1. InCuGeSe4 in I-4: r²SCAN mean atomic volume 25.0 Å^3/atom
2. Al3In3Si5O16 in P2_1: r²SCAN mean atomic volume 15.6 Å^3/atom
3. CuCa2PI2 in P6_3/mmc: r2SCAN+rVV10 mean atomic volume 27.6 Å^3/atom
4. Nb3AsSe3 in P63/m: r2SCAN+rVV10 mean atomic volume 21.5 Å^3/atom
5. Rh4Ti3 in R-3: r²SCAN mean atomic volume 14.6 Å^3/atom
6. FeTiO3 in Cc: r2SCAN+U mean atomic volume 10.5 Å^3/atom; vs experimental value: FeTiO3 (R-3): volume = 10.53 Å³/atom (diffraction)
7. AlNS2Cl6 in Imm2: HSE06+D3 mean atomic volume 30.2 Å^3/atom
8. FeGeSe2 in Pmn2_1: r²SCAN mean atomic volume 24.1 Å^3/atom
9. Zr2TiIn in P4/mmm: PBE mean atomic volume 21.0 Å^3/atom
10. SnCaLi2Se4 in I-42m: r²SCAN mean atomic volume 24.8 Å^3/atom
11. FeNi2LiO4 in P4/mmm: r2SCAN+U mean atomic volume 8.8 Å^3/atom
12. AgMg2Li in Fm-3m: r²SCAN mean atomic volume 18.3 Å^3/atom
13. NbSCl3 in Cm: r2SCAN+D4 mean atomic volume 25.5 Å^3/atom
14. VMnTe2 in R-3m: r2SCAN+rVV10 mean atomic volume 23.7 Å^3/atom
15. IrTc in Pmma: r²SCAN mean atomic volume 14.1 Å^3/atom
16. CdTcB4 in Pbam: r²SCAN mean atomic volume 10.1 Å^3/atom